DFT results

r2SCAN+DMFT at 600 K with a fixed double counting gives Co₂Pd₂Zn₉ (I4̄3m, No. 217) (double counting: fixed, bands: r2scan, kelvin: 600) a proportion of states on the magnetic ions at the poorer edge of the DMFT band gap, defined as 0 if the gap is absent or set by a broad band of 0.00 %.

r²SCAN gives Ca₄O₃ (P3̄, No. 147) (remark: the magnetic order is undecided) a largest atomic magnetic moment of 0.06 Bohr magnetons, a net magnetization of 0.02 T and a magnitude of the spin polarisation P at the Fermi energy of 2 %.

r²SCAN gives Pt3C (P21/m) a mean atomic volume of 13.9 Å3/atom.

PBEsol predicts that TaFeSi (Pnma) has a rigidity modulus of 130.5 GPa and a Young's modulus of elasticity of 334 GPa.

r²SCAN predicts that BaZrO₂ (P4mm, No. 99) has a mean atomic volume of 20.0 Å3/atom.

r2SCAN+rVV10, by a search for non-collinear orders predicts that FeIn₂O₄(OH) (P3m1, No. 156) has a M_tot (noncollinear) of 0.00 μB per formula unit.

r²SCAN predicts that HfMnZn₂ (P2₁/m, No. 11) has a mean atomic volume of 15.7 Å3/atom.

r2SCAN+U+rVV10 gives Hg₂MnF₆ (P2₁/c, No. 14) a largest atomic magnetic moment of 4.26 Bohr magnetons, a net magnetization of 0.00 T and an energy of the lowest non-ferromagnetic order relative to the ferromagnetic state of -2 meV per magnetic atom.

r²SCAN gives AuInTe₂ (I4̄2m, No. 121) a rigidity modulus of 8 GPa and a Young's modulus of elasticity of 21 GPa.

r²SCAN predicts that BaCaSn2Sb4 (Pmc21) has a density of 5.67 g/cm³, a signed distance to the hull of all other phases (positive above) of 35 meV per atom, a crystal binding energy relative to isolated atoms of 3.20 eV atom⁻¹ and a D(E_F) of 0.14 per eV per atom.

PET-MAD, harmonic, on a structure that the potential relaxed and DFT didn't predicts that CoAlB (Pnma) has a lowest Γ-point optical phonon frequency from a machine-learned potential (negative if imaginary) of 196 cm-1, a MLIP highest zone-center phonon frequency without the non-analytical correction of 601 cm-1, a minimum phonon frequency over cell-doubling q-points with a machine-learned interatomic potential (negative values denote imaginary frequencies) of 119 cm-1, a wavenumber of the largest imaginary mode from a machine-learned force field (written as negative, 0 if absent) of 0 cm-1, a MLIP maximum phonon frequency of 640 cm-1 and a ⟨ω_ph⟩ (ML potential) of 359 cm-1.

r²SCAN gives ZnGa₂GeP₄ (I4̄, No. 82) a K_0 of 86 GPa.

r2SCAN+rVV10 predicts that SnMoO₃ (R3m, No. 160) has a largest atomic magnetic moment of 0.85 Bohr magnetons, a net magnetization of 0.24 T, a magnitude of the spin polarisation P at the Fermi energy of 81 % and an energy of the lowest non-ferromagnetic order relative to the ferromagnetic state of 6 meV per magnetic atom.

r²SCAN gives Bi (elemental bismuth) (P2₁/m, No. 11) a total magnetic moment per atom of 0.00 μ_B/atom.

r²SCAN predicts that SnSi6 (C2/m) has a density of 3.13 g/cm³, a signed distance to the hull of all other phases (positive above) of 42 meV per atom, a crystal binding energy relative to isolated atoms of 4.43 eV atom⁻¹ and a D(E_F) of 0.06 per eV per atom.

r²SCAN gives ZrReSi (Pnma, No. 62) a density of 10.28 g/cm³, a signed distance to the hull of all other phases (positive above) of 135 meV per atom, a crystal binding energy relative to isolated atoms of 6.67 eV atom⁻¹ and a D(E_F) of 0.61 per eV per atom.

r2SCAN+rVV10 gives Ta₃Te₅ (C2/m, No. 12) a formation energy of -0.40 eV atom⁻¹.

r²SCAN predicts that Ba2TaMoO6 (Fm-3m) has a total magnetic moment per atom of 0.00 μ_B/atom.

r2SCAN+rVV10 gives BiNbSe₄ (P3, No. 143) a density of 6.56 g/cm³, a signed distance to the hull of all other phases (positive above) of 33 meV per atom, a crystal binding energy relative to isolated atoms of 4.02 eV atom⁻¹ and a D(E_F) of 0.22 per eV per atom.

r²SCAN predicts that Li₅(B₂H₇)₂(BH₄)₃ (Cmmm, No. 65) has a total magnetic moment per atom of 0.00 μ_B/atom.

r²SCAN predicts that a (100) slab of KAu (potassium auride) (Fm3̄m, No. 225) has an ionisation energy of 5.21 eV.

r²SCAN predicts that chalcopyrite InAlAs2 (I-42d) has a rigidity modulus of 36 GPa and a Young's modulus of elasticity of 92 GPa.

r²SCAN gives Fe₂Co₂B (Amm2, No. 38) (remark: the magnetic order is undecided) a total magnetic moment per atom of 1.75 μ_B/atom.

r²SCAN predicts that a (011̄2) slab of KFeO₂ (potassium monoferrite) (R3, No. 146) (remark: may be polar) has a surface formation energy of 0.63 J m-2.

r2SCAN+rVV10 gives ZnFeAl₂Te₆ (P1, No. 1) a calculated band gap of 0.00 eV.

In experiments on FePO4 (α, trigonal, P3121), the density is 3.02 g/cm³. r2SCAN+U gives FePO₄ (ferric orthophosphate) (P4̄2c, No. 112) a density of 3.19 g/cm³ and a signed distance to the hull of all other phases (positive above) of 110 meV per atom.

r²SCAN predicts that SrIn₂WTe₆ (P1, No. 1) has a mean atomic volume of 35.1 Å3/atom.

When CsAu (Pm-3m) is measured, the volume is 38.71 Å³/atom (diffraction). a learned potential, on a structure that the potential relaxed and DFT didn't gives CsAu (caesium auride) (I4₁md, No. 109) a volume after relaxation with a machine-learning interatomic potential instead of DFT of 45.10 Å3/atom, a MLIP formation energy (MLIP-relaxed structure, no DFT relaxation) of -0.102 eV atom⁻¹ and a MLIP energy above competing phases (MLIP-relaxed structure, no DFT relaxation) of 95 meV per atom.

r²SCAN predicts that Ga2SiO3 (P1) has a density of 4.11 g/cm³, a signed distance to the hull of all other phases (positive above) of 65 meV per atom, a crystal binding energy relative to isolated atoms of 5.18 eV atom⁻¹ and a D(E_F) of 0.06 per eV per atom.

r²SCAN predicts that Ca₃AsP (Ibca, No. 73) has a rigidity modulus of 18 GPa and a Young's modulus of elasticity of 47 GPa.

PBEsol predicts that TiOs₃O₈ (P2, No. 3) has a K_0 of 263 GPa.

r2SCAN+DMFT at 600 K with U = 6.4 eV, J = 0.82 eV and a fixed double counting, paramagnetic predicts that NbWMn₄ (P6₃mc, No. 186) (u: 6.4, j: 0.82, double counting: fixed, bands: r2scan, kelvin: 600) has a paramagnetic DMFT band gap of 0.0 eV, a maximum single-axis long-lived local moment of the paramagnetic phase from DMFT of 1.03 Bohr magnetons and a largest unscreened (instantaneous) local moment along one axis within DMFT of 2.33 Bohr magnetons.